DFT results

| compound | symmetry | system | functional | remark | theoretical energy gap [eV] | measured |
|---|---|---|---|---|---|---|
| cesium gallium selenide (CsGaSe2) | I-4m2, tetragonal | - | HSEsol | - | 2.03 | - |
| vanadium iodide (VI2) | P2/m, monoclinic | - | HSE06 | - | 3.16 | - |
| ScRh6Si3P | P-6m2, hexagonal | - | r²SCAN | - | 0.00 | - |
| cesium cadmium hafnium oxide (Cs2CdHf2O6) | I4/mmm, tetragonal | - | HSE06 | - | 3.73 | - |
| tin iodide (SnI2) | Pnma, orthorhombic | - | HSE06 | - | 2.68 | SnI2 (C2/m): band gap = 2.4 eV |
| LaHBr2 | P63/mmc, hexagonal | - | DD-r2SCANH with spin-orbit coupling | - | 5.91 | - |
| BiNbO4 | Pnna | - | HSE06 | - | 4.31 | optical gap = 3.08 eV (at an unstated temperature, by diffuse reflectance, on a polycrystal) |
| CsCr2OF5 | I41md, tetragonal | - | GGA-PBE | - | 1.19 | - |
| ordered K0.5Na0.5C | Pnma, orthorhombic | - | DD-RSH-CAM | - | 7.65 | - |
| LiNiRuF6 | R3 | - | HSE06 | - | 2.81 | - |
| Rb2LiAlF6 | P-3m1 | - | r2SCAN0 | - | 11.34 | - |
| Ba3Au2O6 | Pmmm | - | DD-r2SCANH with spin-orbit coupling | - | 4.09 | - |
| LaBiO2Cl2 | Imma | - | r2SCANh | - | 5.10 | - |
| Be3(AsO4)2·2H2O | C2/c, monoclinic | - | an optimally tuned hybrid with spin-orbit coupling | - | 8.35 | - |
| matlockite-type SrClF | - | - | HSE06 | - | 7.36 | - |
| lithium aluminum sulfide (LiAlS2) | Pmc21, orthorhombic | - | HSE06 | - | 4.40 | - |
| thallium gold selenide (TlAuSe3) | C2/c, monoclinic | - | vdW-DF3-opt2 | - | 0.00 | - |
| cobalt oxide (CoO) | P42/mnm, tetragonal | - | r2SCAN+U | - | 1.20 | - |
| T-YTaO4 | I41/a, tetragonal | - | HSE06 | - | 6.07 | YTaO4 (P2/c): band gap = 5.1 eV (powder, absorption edge and luminescence excitation) |
| γ-InSe | R3m, rhombohedral | start: HSE06 | GW (G₀W₀@HSE06) | - | 1.42 | band gap = 1.35 eV (layered bulk crystal, polytype not specified, optical transmission) |
| manganese oxide (MnO2) | C2/m, monoclinic | - | r2SCAN+U | - | 1.34 | MnO2 (β): band gap = 0.26 eV (thermal gap from intrinsic conduction, intrinsic conductivity vs temperature) |
| K3AgAu2Bi2 | C2/m | - | HSE06 | - | 1.57 | - |
| lanthanum rhodium oxide (LaRhO3) | Pnma, orthorhombic | - | r2SCANh | - | 1.73 | band gap = 1.6 eV (perovskite, approximate value) |
| potassium copper gold chloride (K2CuAuCl6) | C2/m, monoclinic | - | HSE06 | - | 0.53 | - |
| BaPdPb3 | I4mm | - | r²SCAN | - | 0.00 | - |
| lutetium chloride (LuCl3) | R-3c, rhombohedral | - | HSE06 | - | 6.13 | - |
| Cs2Ag2ZrTe4 | C222 | - | HSE06 with spin-orbit coupling | - | 1.95 | - |
| potassium gold sulfide (KAuS2) | Pmmm, orthorhombic | - | HSEsol | - | 1.17 | - |
| iron vanadium oxide (FeV2O6) | Pnnm, orthorhombic | - | r²SCAN | - | 0.00 | - |
| aluminum selenide (Al2Se3) | Cc, monoclinic | - | HSEsol | - | 2.95 | Al2Se3 (α): band gap = 3.1 eV |
| Na3ZnO(PO4) | P21, monoclinic | - | r²SCAN | - | 2.66 | - |
| KSmB4O8 | P21212, orthorhombic | - | r²SCAN | 4f levels left out | 5.47 | - |